Bi12AuTa3O28 (P1); HSE06; calculated lowest direct bandgap: 2.00 eV; calculated band gap including spin-orbit coupling: 1.95 eV; mass per unit volume: 8.99 g/cm^3; decomposition energy (negative if stable): 43 meV per atom
HgIn2TiS6 (I41/amd, tetragonal); HSE06; calculated lowest direct bandgap: 1.16 eV
B25C6N25 (Imm2, orthorhombic); HSE06; calculated lowest direct bandgap: 2.76 eV
CsMnSe2 (P6222, hexagonal); HSE06; calculated lowest direct bandgap: 0.71 eV
Sr5GdYAl(BNO2)(BO3)5 (P1); HSE06; calculated lowest direct bandgap: 5.24 eV
Hg2Al4GeSiAs8 (Pm); r2SCAN+rVV10; calculated lowest direct bandgap: 1.19 eV
high-pressure δ-vanadia; HSE06; calculated lowest direct bandgap: 2.81 eV; vs lab value: V2O5 (Pmmn): smallest direct gap = 2.3 eV (powder, diffuse reflectance)
Mg2Cd3SiO4(PO4)2 (I41/acd); HSE06; calculated lowest direct bandgap: 4.57 eV; calculated band gap including spin-orbit coupling: 4.54 eV
CdIn4As4S (R3m); HSE06; calculated lowest direct bandgap: 0.48 eV
AgGaOS (P21/c, monoclinic); HSE06; calculated lowest direct bandgap: 2.07 eV; calculated band gap including spin-orbit coupling: 1.92 eV
Lu2Zr2O7 (C2/m, monoclinic); HSE06; calculated lowest direct bandgap: 5.94 eV
Ba3Sc2O5F2 (I4mm, tetragonal); HSE06; calculated lowest direct bandgap: 5.40 eV; calculated band gap including spin-orbit coupling: 5.16 eV; mass per unit volume: 5.46 g/cm^3; decomposition energy (negative if stable): 46 meV per atom
Cm3TaO7 (Cmcm, orthorhombic); HSE06; calculated lowest direct bandgap: 4.46 eV
Ba2InSb2F (P212121, orthorhombic); HSE06; calculated lowest direct bandgap: 1.77 eV; calculated band gap including spin-orbit coupling: 1.37 eV
KNbO2 (P-6m2); HSE06; calculated lowest direct bandgap: 2.31 eV
BeB2O4 (R-3, rhombohedral); HSE06; calculated lowest direct bandgap: 9.66 eV; mass per unit volume: 3.18 g/cm^3; decomposition energy (negative if stable): -24 meV per atom